Calculated properties

c-Si, external pressure of 1.5 GPa; DFT (PBEsol) (remark: without LO-TO splitting); ω_max(Γ) 516 cm-1 [experimental value: Si (diamond cubic, Fd-3m) at ambient pressure: highest zone-centre phonon 520 cm⁻¹ (single crystal, micro-Raman)]
PtS in P42/mmc, +0.5% uniaxial strain along [001]; DFT (PBEsol); mean ε_trans -0.253 %